Calculated properties

| formula | space group | case | method | remark | highest zone-center phonon [cm⁻¹] | experiment |
|---|---|---|---|---|---|---|
| TeS2 (tellurium disulfide) | R-3m, #166 | -1% biaxial strain in the (0001) plane | rVV10 | without LO-TO splitting | 280 | - |
| tetragonal germanium(IV) oxide | - | - | vdW-DF-C09 | without LO-TO splitting | 810 | highest zone-centre phonon = 873 cm⁻¹ (rutile-type, 300 K, micro-Raman spectroscopy) |